Ga5Al3Se8 in P3m1, +3% biaxial strain in the (0001) plane
functional: HSE06@PBE
theoretical smallest direct gap: 1.236 eV

ordered In$_{0.5}$Ga$_{0.25}$Al$_{0.25}$N in P3m1, no. 156
functional: PET-OMAD-S (machine-learned potential)
volume: 13.2 Å³ per atom

MnBiTe$_{3}$ in C2/m, no. 12, +4.5% [001]/[010] shear strain
functional: rev-vdW-DF2
remark: doubtful
density of states within about 0.2 eV of the Fermi level: 0.271 states/eV per atom

Ni in Fm-3m, no. 225
functional: PBEsol
remark: doubtful
density: 9.393 g/cm³
measured: density 8.908 g/cm³ (fcc)

ordered Mg$_{0.5}$Zn$_{0.5}$TiO$_{3}$ in R3, no. 146, +0.5% isotropic strain within the (0001) plane
functional: WC
remark: doubtful: it includes the strain energy of another functional's geometry
energy relative to the unstrained cell: 2.496 meV/atom

ordered Ta$_{0.5}$Nb$_{0.5}$Ge in R-3m, no. 166
functional: PBE
theoretical band gap: 0.00 eV

SnPb$_{2}$SeTe$_{2}$ in Imm2, no. 44
functional: SevenNet-0 (machine-learned potential)
lowest optical phonon at the zone centre (negative if imaginary): 35.79 cm⁻¹

PdPt$_{2}$Ni$_{3}$Si$_{6}$ in P4mm, no. 99
functional: r2SCAN
density of states within about 0.4 eV of the Fermi level: 0.247 states/eV per atom

hexagonal YAlO$_{3}$
functional: r2SCAN
volume: 11.7 Å³ per atom
measured: volume 12.34 Å³/atom (diffraction)

ordered W$_{0.25}$Mo$_{0.75}$S$_{1.25}$Se$_{0.75}$ in Cm, no. 8, +1.6% isotropic strain within the (100) plane
functional: GFN1-xTB (tight binding)
hole mass (harmonic mean over directions): 1.292 m_e

CrVO3 in R32, +1% biaxial strain in the (0001) plane
functional: PBE
strain normal to the (0001) plane: -1.031 %

Sb2Te3 in R-3m, +1.5% biaxial strain in the (0001) plane
functional: PBE+D3(BJ)
volume: 31.9 Å³ per atom
measured: unstrained Sb2Te3 (R-3m): volume 31.97 Å³/atom (302 K, diffraction)

W4Ni2B in Fd-3m
functional: PBE
formation energy: -0.09 eV per atom

InBiS$_{2}$ in P3m1, no. 156, at a pressure of 1.5 GPa
functional: GW (G0W0@PBE)
theoretical band gap: 1.21 eV

Bi$_{2}$O$_{2}$Se in I4/mmm, no. 139, uniaxially strained by -2.4% along [001], zero transverse strain
functional: HSE06@PBE
theoretical smallest direct gap: 2.196 eV

PdNi6Cu2Sn3 in P-3m1, -4.5% biaxial strain in the (0001) plane
functional: PBE
density of states within about 0.4 eV of the Fermi level: 0.529 states/eV per atom

PdPtBr$_{4}$ in Pc, no. 7
functional: PBE
remark: doubtful: it includes the strain energy of another functional's geometry
formation energy: -0.35 eV per atom

cubic BaTiO$_{3}$ in Pm-3m, no. 221
functional: r2SCAN
volume: 12.9 Å³ per atom
measured: volume 12.86 Å³/atom (diffraction)

LaYNi$_{2}$O$_{6}$ in P4/mmm, no. 123
functional: PBE
formation energy: -2.08 eV per atom

BaMn$_{2}$As$_{2}$ in I4/mmm, no. 139, -0.5% isotropic strain within the (001) plane
functional: LDA
largest spin moment on one atom: 2.835 μB
measured: unstrained BaMn2As2 (ThCr2Si2 type, I4/mmm): ordered moment 3.9 μB (for Mn)

moschelite (HgI)
functional: LDA
theoretical smallest direct gap: 1.655 eV

WMo$_{6}$C$_{7}$ in Cm, no. 8, -1% isotropic strain within the (100) plane
functional: PET-OMat-S (machine-learned potential)
energy relative to the unstrained cell: 4.849 meV/atom
mean in-plane stress, positive in tension: -7.468 GPa

ordered Ge$_{0.5}$Si$_{2.5}$C in R3m, no. 160, +2% isotropic strain within the (0001) plane
functional: GFN1-xTB (tight binding)
remark: doubtful: it relaxed to a cell whose proportions differ from the given one's by over 8%
volume: 17.0 Å³ per atom

In$_{5}$GaSe$_{6}$, nanosheet, strained +3% along both in-plane axes
functional: PBEsol
ionization potential: 5.80 eV

ordered W$_{0.5}$Mo$_{0.5}$O$_{2}$ in P-6m2, no. 187, -3% isotropic strain within the (0001) plane
functional: HSE06@PBE
theoretical band gap: 2.02 eV

Ta3TiSi8 in C222
functional: r2SCAN
longest distance from Si to its first shell of neighbours: 3.231 Å

ZnGeSb$_{2}$ in R3m, no. 160
functional: r2SCAN
density of states within about 0.2 eV of the Fermi level: 0.198 states/eV per atom
mean Fermi velocity: 5.003 10⁵ m/s

ordered In$_{0.5}$Ga$_{0.5}$S in P-6m2, no. 187
functional: LDA
theoretical band gap: 0.94 eV

MgCdZn$_{4}$S$_{6}$ in R3m, no. 160
functional: PBEsol
formation energy: -0.83 eV per atom

GeSiO4 in C2, +1.5% uniaxial strain along [001]
functional: HSE06@PBE
theoretical smallest direct gap: 6.336 eV

Ti$_{2}$NBr in P-6m2, no. 187
functional: PBEsol
density of states within about 0.2 eV of the Fermi level: 0.550 states/eV per atom
mean Fermi velocity: 2.737 10⁵ m/s

AlInMnNi in P4/mmm, +1% biaxial strain in the (001) plane
functional: PBE
density of states within about 0.2 eV of the Fermi level: 0.572 states/eV per atom
spin polarisation near the Fermi level: -1.18 %
largest spin moment on one atom: 2.846 μB
energy relative to the unstrained cell: 0.988 meV/atom
mean in-plane stress, positive in tension: 1.115 GPa